DFT results

orthorhombic Li$_{2}$TlCl$_{3}$ (010) surface (Immm), 5.1 Å film by PBEsol => calculated smallest direct gap 4.504 eV
monoclinic OsBiSe (010) surface (P2$_{1}$/c), 6.4 Å film by HISS => calculated smallest direct gap 0.902 eV
monoclinic ScNbO$_{4}$ (110) surface (C2/m), 11.1 Å film by PBEsol => calculated smallest direct gap 3.511 eV [measured: ScNbO4 (P2/c): optical gap = 4.8 eV (from a fit with excitons, not a Tauc plot, at room temperature, by diffuse reflectance, on a powder)]
monoclinic SrWO$_{4}$ (010) surface (P2/c), 5.8 Å film by PBEsol => calculated smallest direct gap 4.671 eV
Cd2HgS2Te (I-4m2), (100) surface, 4.3 Å film by sX-LDA => calculated smallest direct gap 1.715 eV
trigonal Rb$_{2}$LiRhBr$_{6}$ (11$\bar{2}$0) surface (P$\bar{3}$m1), 10.9 Å film by HISS => calculated smallest direct gap 3.479 eV
orthorhombic InAl$_{4}$P$_{4}$As (100) surface (Imm2), 7.9 Å film by r2SCAN => calculated smallest direct gap 1.966 eV
tetragonal Cs$_{2}$ZnSnTe$_{4}$ (I$\bar{4}$2m) by HSE06 => calculated smallest direct gap 2.164 eV, hole mass (harmonic mean over directions) 0.565 m_e
tetragonal CsLiMgS$_{2}$ (I$\bar{4}$m2) by SCAN+rVV10 => calculated smallest direct gap 3.955 eV
orthorhombic Cu$_{2}$SiSSe$_{2}$ (Cmc2$_{1}$) by evGW0@PBEsol => calculated smallest direct gap 1.928 eV
orthorhombic LiLa$_{2}$O$_{3}$H (Immm) by BLYP+D3 => calculated smallest direct gap 2.849 eV
rhombohedral KScS$_{2}$ (R$\bar{3}$m) by HISS => calculated smallest direct gap 4.324 eV